K2Sb2(SO4)F6 (P21/c): theory against experiment

Density
- calculated, r²SCAN: 3.62 g/cm³
- measured: 3.56 g/cm³ (monoclinic, measured density)

Volume
- calculated, r²SCAN: 16.26 Å³/atom
- measured: 16.34 Å³/atom (diffraction)